vdW-DF-cx run on PdPtSe₂S₂ (space group No. 2), 2D sheet, N = 2 layers finished: electron affinity = 4.35 eV
r2SCAN run on Pb4Se3S, sheet finished: electron affinity = 2.86 eV
PBE+rVV10L run on AsP (space group No. 5), 2D sheet, N = 3 layers finished: electron affinity = 4.30 eV
PBEsol run on W4TeS7, sheet (remark: doubtful) finished: electron affinity = 5.47 eV
r2SCAN run on Sn₂S₃Se, Sn-site Zr (Zr(Sn)) (next to 5 S and 1 Se) in a sheet, 1 of 12 replaced finished: electron affinity = 5.46 eV
HSE06 run on titanium orthosilicate (001) (space group No. 4), 4.8 Å slab finished: electron affinity = 4.96 eV
r2SCAN run on alpha-quartz silica (0001) (space group No. 154), 7.3 Å slab finished: electron affinity = 4.52 eV; vs experimental value: SiO2 (amorphous): electron affinity 0.9 eV (300 K, approximate)
rev-vdW-DF2 run on SnGeSe₂ (space group No. 26), 2D sheet, N = 3 layers (remark: doubtful) finished: electron affinity = 4.47 eV
PBE run on Si₃Ge₂Sn (112̄0) (space group No. 156), d_slab = 6.1 Å, hydrogen termination finished: electron affinity = 3.31 eV
PBEsol run on diamond-cubic germanium (001) (space group No. 227), d_slab = 8.6 Å, hydrogen termination finished: electron affinity = 3.70 eV
HSE06@PBE run on monoclinic indium monoselenide, 2D sheet, 1 monolayer finished: electron affinity = 3.44 eV; vs experimental value: InSe (layered, R3m): electron affinity 4.45 eV (few layers)
PBE0@PBE run on PtS (space group P42/mmc), (101) surface, 15.3 Å film finished: electron affinity = 4.59 eV
PBEsol run on indium oxide (100) (space group No. 12), 5.8 Å slab finished: electron affinity = 5.60 eV; vs experimental value: In2O3 (Ia-3): electron affinity 4.5 eV
SCAN run on CsCl-type thallium iodide (110) (space group No. 221), 14.9 Å slab finished: electron affinity = 3.73 eV; vs experimental value: TlI (Cmcm): electron affinity 3 eV (p-type)
RPBE run on rock-salt lithium iodide (001), 11.8 Å slab finished: electron affinity = 1.30 eV; vs experimental value: LiI (Fm-3m): electron affinity 1.4 eV
HSE06 run on NiWO4 (space group P2/c), (001) surface, 9.8 Å film finished: electron affinity = 4.80 eV
HSE06 run on B3 aluminum antimonide (110), 11.0 Å slab finished: electron affinity = 4.09 eV; vs experimental value: electron affinity 3.65 eV (single crystal, (110) face, photoelectric threshold minus gap)
HSE06@PBE run on SnGeS₂ (space group No. 26), 2D sheet, N = 2 layers (remark: doubtful) finished: electron affinity = 2.93 eV
rVV10 run on SnCdSSe (space group No. 160), 2D sheet, 1 monolayer (remark: doubtful) finished: electron affinity = 4.68 eV
PBE run on In₄GaSb₅ (010) (space group No. 8), 9.3 Å slab finished: electron affinity = 3.90 eV
rev-vdW-DF2 run on GeSb₂Se₄ (space group No. 160), 2D sheet, 1 monolayer (remark: doubtful) finished: electron affinity = 4.97 eV
PBE run on PbCdSSe (space group R3m), (11-20) surface, 6.3 Å film finished: electron affinity = 3.75 eV
PBEsol run on Ba₂ZrSnP₂Cl₂, 2D sheet (remark: doubtful) finished: electron affinity = 3.21 eV
r2SCAN run on CuPt-ordered In2PAs (space group R3m), (11-20) surface, 8.5 Å film finished: electron affinity = 3.92 eV
HSE06@PBE run on InGaS2 (space group R3m), sheet, 2 layers (remark: doubtful) finished: electron affinity = 4.53 eV
rev-vdW-DF2 run on hexagonal molybdenum ditelluride, 2D sheet, 1 monolayer finished: electron affinity = 3.96 eV; vs experimental value: MoTe2 (P63/mmc): electron affinity 4.14 eV (film, 5.6 nm, UPS valence edge combined with the Tauc gap)
PBEsol run on In₂Al₃P₅ (100) (space group No. 44), 6.0 Å slab finished: electron affinity = 4.94 eV
LDA run on GeSi2 (space group P3m1), (11-20) surface, 7.8 Å film, hydrogen-capped finished: electron affinity = 3.60 eV
PBEsol+D3 run on Janus SnSSe, 2D sheet, N = 3 layers (remark: doubtful) finished: electron affinity = 5.04 eV
PBE run on Si₃H, 2D sheet, bromine replacing the outermost hydrogen finished: electron affinity = 4.41 eV
HSE06@PBE run on 3R-molybdenum diselenide, 2D sheet, N = 2 layers (remark: doubtful) finished: electron affinity = 3.54 eV
PBE+D3(BJ) run on BiSbS₃ (space group No. 160), 2D sheet, N = 2 layers (remark: doubtful) finished: electron affinity = 5.19 eV